tetragonal YOF (+1.5% shear strain between [110] and [001]) was studied in LDA, where its calculated bandgap energy equals 5.13 eV. Experiment gives unstrained YOF (R-3m) a band gap of 7.2 eV (powder).